Computed values

formula; symmetry; system; method; remark; volume [Å³ per atom]; experimental value
GaCu3; Pm-3m; -; PBEsol; -; 12.0; -
RuSe2; P42/mnm; -; MACE-MPA-0 (machine-learned potential); -; 20.6; RuSe2 (Pa-3): volume 17.41 Å³/atom (diffraction)
Pd2Pt2Co; I4mm; -; r2SCAN; -; 14.4; -
W3Nb; P4/mmm; -; HSE06; -; 16.2; -
NiSr2I6; C2/m; -; r2SCAN+rVV10; -; 35.4; -
TiZr3S8; R-3m; at 4 GPa; r2SCAN+rVV10; -; 20.6; -
Te2O2SeS; Pm; -; BEEF-vdW; doubtful: it relaxed to a cell whose proportions differ from the given one's by over 8%; 23.8; -
CaRuCdH6; Cm; -; PBEsol; -; 9.2; -